crystal; space group; system; method; remark; result; observed
potassium lanthanum titanium selenide (KLaTi₂Se₆); P4/mmm, tetragonal; -; PBEsol; -; ΔEf -1.2 eV/atom; -
SnGeO₄; Cmmm, orthorhombic; under biaxial strain of -1% in the (001) plane; LDA; -; "ΔE vs. the undeformed cell 2.344 meV atom⁻¹; average in-plane stress (tensile positive) -3.715 GPa"; -
cubic Sr₂MgWO₆; -; -; PBEsol; -; energy relative to the P4/mbm phase -175.1 meV atom⁻¹; -
Ba3ZrTi2O9; P4mm; +1% uniaxial strain along [001], other dimensions held; AM05; -; calculated smallest valence-to-conduction band gap at the same k-point 2.047 eV; -
NbW₃Se₄Te₄; Pm, monoclinic; shear strain of +4.5% between the [010] and [100] directions; PBE+D3(BJ); -; "ΔE vs. the undeformed cell 8.787 meV atom⁻¹; shear stress 2.781 GPa"; -
hafnium tin oxide (HfSnO₄); Cmmm, orthorhombic; under biaxial strain of +0.5% in the (001) plane; GW (G0W0 from PBE); -; calculated smallest valence-to-conduction band gap at the same k-point 3.873 eV; -
LiAg3H4F8; R-3m; -; PBEsol; -; conduction-band effective mass 0.60 m₀; -
Li2Cu3F6; C2/m; -; PBE; -; largest local spin magnetic moment μ_spin 0.407 Bohr magnetons; -
lead hafnium tin oxide (Pb₂HfSnO₆); I4mm, tetragonal; -; mBJ; -; conduction-band effective mass 0.37 m₀; -
MnCo₂NiAl₄ intermetallic; Cmmm, orthorhombic; -; PBE; -; "average DOS within approximately ±0.4 eV of the Fermi level 0.519 states/eV per atom; spin polarization around the Fermi energy -28.21 %; largest local spin magnetic moment μ_spin 1.375 Bohr magnetons"; -
hafnium zirconium titanium nitride (Hf₂ZrTiN₄); Cm, monoclinic; under biaxial strain of +1.5% in the (001) plane; PET-MAD-S 1.6 (machine-learned potential); -; "ΔE vs. the undeformed cell 7.131 meV atom⁻¹; average in-plane stress (tensile positive) 6.516 GPa"; -
NaH₆SO₆F; R3, rhombohedral; -; LDA; -; conduction-band effective mass 0.65 m₀; -
tetragonal PbTiO3; P4mm; -1.6% uniaxial strain along [110]; r²SCAN; doubtful; conduction-band effective mass 0.98 m₀; -
scandium chromium hydride (ScCrH₂); Pmmm, orthorhombic; at the lattice parameters of ScVH₂; PBEsol; -; "⟨dNN⟩ 1.811 Å; average distance from the Cr site to its 4 nearest neighbors 1.747 Å"; -
zinc sulfide (ZnS); P3m1, trigonal; -; PBE0@PBE; -; calculated bandgap 4.1 eV; ZnS (zincblende, F-43m): band gap = 3.54 eV (300 K, direct)
potassium zinc phosphide (KZnP); P6₃/mmc, hexagonal; under biaxial strain of -1% in the (0001) plane; r²SCAN; -; average volume per atom 24 Å3/atom; unstrained KZnP (P63/mmc): volume = 24.48 Å³/atom (diffraction)
PdNi3Si4; Pm; -; PBEsol; -; wavenumber of the lowest-lying optical phonon at the Brillouin zone centre (negative if imaginary) 134.1 cm⁻¹; -
Fe₂SeTe; P6̄m2, hexagonal; +3% [11̄00] uniaxial strain; PBE; -; "average DOS within approximately ±0.2 eV of the Fermi level 0.972 states/eV per atom; spin polarization around the Fermi energy -28.72 %; largest local spin magnetic moment μ_spin 1.742 Bohr magnetons"; -
HgZnBiI; P3m1; -; PBEsol; -; calculated bandgap 0.0 eV; -
Ni₆CSi₂; P6̄2m, hexagonal; -; PET-OMat-S (machine-learned potential); -; ΔEf -0.3 eV/atom; -
copper zinc arsenide (CuZnAs); F4̄3m, cubic; under biaxial strain of +2% in the (001) plane; PET-MAD-S 1.6 (machine-learned potential); -; "ΔE vs. the undeformed cell 2.076 meV atom⁻¹; average in-plane stress (tensile positive) 0.932 GPa"; -
rock-salt InN; Fm-3m; -; PW91; -; electronic DOS g(EF) 0.013 states/eV per atom; -
titanium tantalum silicide (TiTaSi₄); C2/m, monoclinic; under biaxial strain of +0.5% in the (001) plane; MACE-MPA-0 (machine-learned potential); -; average volume per atom 15 Å3/atom; -
K₂Hg₃Ge₂Se₈; C2, monoclinic; at the lattice parameters of K₂Hg₃Ge₂S₈; HSE06@PBE; -; calculated bandgap 1.5 eV; -
C15 ErAl₂; -; -; MACE-MPA-0 (machine-learned potential); -; "aggregate compressional wave velocity VP 5.078 km/s; polycrystalline shear wave velocity 3.119 km/s; elastic-constant Debye temperature TD 377.3 K"; -
YNbN₂S; P6̄m2, hexagonal; -; PBEsol; -; "a-axis length 3.641 Å; c-axis length 12.65 Å; D_calc 5.530 g/cc; ⟨dNN⟩ 2.185 Å; shortest S–neighbor distance in the first coordination shell 2.773 Å; largest S–ligand distance in the first coordination shell 2.889 Å"; -
zirconium chromium nitride (ZrCrN₂); P6̄m2, hexagonal; -; PET-OMat-S (machine-learned potential); not the ground state; "Voigt–Reuss–Hill shear modulus 57.38 GPa; E_Hill 151.7 GPa; elastic stiffness c11 184.8 GPa; elastic stiffness c12 146.8 GPa; elastic stiffness c13 56.74 GPa; elastic stiffness c33 408.0 GPa"; -
Mn₂FeCo intermetallic; P4/mmm, tetragonal; +1% [001] uniaxial strain; PBEsol; -; "a-axis length 2.776 Å; c-axis length 5.649 Å; D_calc 8.567 g/cc; ⟨dNN⟩ 2.413 Å; shortest Fe–neighbor distance in the first coordination shell 2.408 Å; largest Fe–ligand distance in the first coordination shell 2.408 Å"; -
lead bismuth tantalum oxide (Pb₂BiTaO₆); R3̄, rhombohedral; -; RPBE; doubtful: it includes the strain energy of another functional's geometry; ΔEf -1.6 eV/atom; -
bismuth aluminum oxide (BiAlO₃); Pmm2, orthorhombic; P = 12 GPa; revPBE+D3(BJ); -; average DOS within approximately ±0.2 eV of the Fermi level 0.365 states/eV per atom; -
Zn₂SbI; P6̄m2, hexagonal; P = 0.5 GPa; SevenNet-0 (machine-learned potential); -; average volume per atom 25 Å3/atom; -
HfZr2TiO8; C222; -; PBEsol; without LO-TO splitting; highest-frequency Γ mode without LO–TO splitting 809 cm⁻¹; -